First-principles data

Calculations on CrTiN2 (space group P4/mmm) (+3.6% uniaxial strain along [001], other dimensions held) with PBEsol yield a mean nearest-neighbor separation of 2.079 angstrom, a minimum first-shell distance around Ti of 2.079 angstrom and a distance from Ti to its farthest first-shell neighbor of 2.140 angstrom. With PBEsol, we obtain for KTaO3 (space group Cmcm) a calculated direct gap E_g,dir of 4.160 eV. In the lab, KTaO3 (Pm-3m) shows a smallest direct gap of 4.15 eV (295 K, spectroscopic ellipsometry). Calculations on tetragonal perovskite SrRuO3 (space group I4/mcm) (+1.5% biaxial strain parallel to (110), zero out-of-plane strain) with PBEsol yield a N(E) within ~0.2 eV of E_F of 0.511 states/eV per atom, a spin polarisation in the vicinity of the Fermi level of -20.75 %, a largest atomic spin magnetic moment of 1.191 Bohr magnetons, an energy relative to the unstrained structure of 6.552 meV per atom and an average in-plane stress (σ_xx + σ_yy)/2 (tensile > 0) of 6.143 GPa. Measurements on unstrained SrRuO3 (perovskite, Pnma) find an ordered moment of 1.4 μB (for Ru, neutron diffraction). Calculations on ScInN2 (space group Pmmn) with PBE (remark: doubtful) yield a m_h* (harmonic average over directions) of 0.598 m_e. With optB88-vdW, we obtain for rock-salt CsH (space group Fm-3m) a calculated direct gap E_g,dir of 2.292 eV. Experimentally, it has a band gap of 4.4 eV (at zero pressure). Calculations on Li2TaSbO6 (space group R3) with LDA (remark: doubtful: it includes the strain energy of another functional's geometry) yield a ΔE_f of -2.51 eV/atom. With PBEsol+D3(BJ), we obtain for NaCuGaS3 (space group Imm2) (remark: doubtful: it includes the strain energy of another functional's geometry) a ΔE_f of -0.43 eV/atom. Calculations on TiNiSi2 (space group P4/mmm) with revPBE yield a N(E) within ~0.2 eV of E_F of 0.481 states/eV per atom and a mean carrier speed at the Fermi energy of 4.069 10⁵ m/s. With PBEsol, we obtain for TiTa2W2C5 (space group Imm2) a N(E) within ~0.2 eV of E_F of 0.400 states/eV per atom. Calculations on Ti6CN5 (space group P2/m) (+3% uniaxial strain along [010], other dimensions held) with MACE-MPA-0 (machine-learned potential) yield an energy relative to the unstrained structure of 12.78 meV per atom and a uniaxial stress (tension positive) of 13.74 GPa. With PBEsol, we obtain for MgLa2Ge2 (space group P4/mbm) a theoretical density of 5.907 g cm⁻³, a mean nearest-neighbor separation of 2.854 angstrom, an a of 7.520 angstrom, a unit cell dimension c of 4.448 angstrom and an average distance from the La site to its 15 nearest neighbors of 3.505 angstrom. When it is measured, a = 7.591, c = 4.486 Å (powder X-ray diffraction). With PBE, we obtain for Ag6AlBi (space group Pmm2) a ΔE_f of 0.01 eV/atom. With PBEsol, we obtain for Ba2La2MnO6 (space group I4/mmm) an average volume per atom of 16.4 A^3/atom. Calculations on a sheet of InS (biaxial in-plane strain ε = -0.5%) with PW91 yield an E_vac − E_VBM of 5.78 eV. With PBE, we obtain for Sr2NbSnO6 (space group P4/mmm) a N(E) within ~0.2 eV of E_F of 0.330 states/eV per atom. With PBEsol, we obtain for Al3InP4 (space group P-43m) (+1% [001] uniaxial strain, lateral dimensions fixed) a softest optical mode frequency at q = 0 (negative if unstable) of 92.80 cm-1. With r2SCAN, we obtain for LaGd3O6 (space group Pm) (remark: doubtful: it includes the strain energy of another functional's geometry) a ΔE_f of -3.68 eV/atom. With PET-MAD-S 1.6 (machine-learned potential), we obtain for Au4PbSnP4 (space group Amm2) (at 4 GPa) an average volume per atom of 20.0 A^3/atom. Calculations on Ba2LaCu3O7 (space group Pmmm) ((001)-plane biaxial strain: +1.5%) with r2SCAN yield an average in-plane stress (σ_xx + σ_yy)/2 (tensile > 0) of 3.873 GPa. With LDA, we obtain for alpha-Al2O3 (under 10 GPa) a calculated direct gap E_g,dir of 6.852 eV. Measurements on Al2O3 (α (sapphire), R-3c) at ambient pressure find a band gap of 8.8 eV. Calculations on Pt3PdGeSi3 (space group Pm) with MACE-MPA-0 (machine-learned potential) (remark: without LO-TO splitting) yield an ω_max(Γ) of 346 cm-1. With PBE, we obtain for WFeCo2P2 (space group Pmc21) a distance from Co to its farthest first-shell neighbor of 2.277 angstrom. With PBEsol, we obtain for HfZrGe4Si2O16 (space group C2/m) an a of 8.895 angstrom, a b-axis length of 5.850 angstrom, a unit cell dimension c of 10.05 angstrom, a theoretical density of 6.168 g cm⁻³, a mean nearest-neighbor separation of 1.871 angstrom and a β angle of the conventional unit cell of 116.0 °. With PBE, we obtain for body-centered tetragonal In a N(E) within ~0.2 eV of E_F of 0.460 states/eV per atom and a mean carrier speed at the Fermi energy of 14.37 10⁵ m/s.